First-principles data

| compound | space group | case | experiment | method | result |
|---|---|---|---|---|---|
| SnSi5C6 | P3m1 | - | - | GFN1-xTB (tight binding) | lowest optical phonon frequency at Γ (imaginary shown as negative) 80.09 cm⁻¹ |
| LiHgSi12 | P6/mmm | - | - | r²SCAN | lowest optical phonon frequency at Γ (imaginary shown as negative) -147.8 cm⁻¹ |
| PbSrZr2O6 | Amm2 | - | - | MACE-MPA-0 (machine-learned potential) | lowest optical phonon frequency at Γ (imaginary shown as negative) -48.64 cm⁻¹ |
| C15 ZrZn2 | Fd-3m | at 7.5 GPa | - | MACE-MPA-0 (machine-learned potential) | lowest optical phonon frequency at Γ (imaginary shown as negative) 114.8 cm⁻¹ |
| HfGeTiO6 | Imm2 | - | - | MACE-MPA-0 (machine-learned potential) | lowest optical phonon frequency at Γ (imaginary shown as negative) -235.2 cm⁻¹ |
| RbGeBr2I | P4/mmm | - | - | PET-OMAD-S (machine-learned potential) | lowest optical phonon frequency at Γ (imaginary shown as negative) -77.28 cm⁻¹ |
| L12 FeNi3 | - | - | - | PET-OMat-S (machine-learned potential) | lowest optical phonon frequency at Γ (imaginary shown as negative) 202.3 cm⁻¹ |
| Al5BN3P3 | Cm | - | - | MACE-MPA-0 (machine-learned potential) | lowest optical phonon frequency at Γ (imaginary shown as negative) -395.1 cm⁻¹ |
| Al8Te3Se3S2 | P3m1 | - | - | MACE-MPA-0+D3(BJ) (machine-learned potential) | lowest optical phonon frequency at Γ (imaginary shown as negative) 13.22 cm⁻¹ |
| fluorite-type LuH2 | Fm-3m | +1% biaxial strain in the (111) plane, other dimensions held | - | r²SCAN | lowest optical phonon frequency at Γ (imaginary shown as negative) 985.7 cm⁻¹ |
| K2AgF3 | P-3m1 | - | - | GGA-PBE | lowest optical phonon frequency at Γ (imaginary shown as negative) 69.47 cm⁻¹ |
| TaNb3P4 | Pmm2 | - | - | PET-MAD-S 1.6 (machine-learned potential) | lowest optical phonon frequency at Γ (imaginary shown as negative) 69.77 cm⁻¹ |
| GaAlP2 | R3m | +3.6% shear strain between [0001] and [1-100] | - | GFN1-xTB (tight binding) | lowest optical phonon frequency at Γ (imaginary shown as negative) 65.33 cm⁻¹ |
| Mg3Y2Bi4 | P-43m | - | - | MACE-MPA-0 (machine-learned potential) | lowest optical phonon frequency at Γ (imaginary shown as negative) 29.19 cm⁻¹ |
| tetragonal PbTiO3 | P4mm | - | electronic permittivity = 6.25, refractive index = 2.668 (ceramic, at 633 nm, 300 K, ellipsometry) | r²SCAN | lowest optical phonon frequency at Γ (imaginary shown as negative) 98.83 cm⁻¹; ⟨ε_∞⟩ 5.936; long-wavelength index of refraction (isotropic average) 2.436; birefringence (n_e − n_o) -0.064 |
| AlBN2 | P3m1 | +2.4% uniaxial strain along [0001] | - | GGA-PBE | lowest optical phonon frequency at Γ (imaginary shown as negative) 305.2 cm⁻¹ |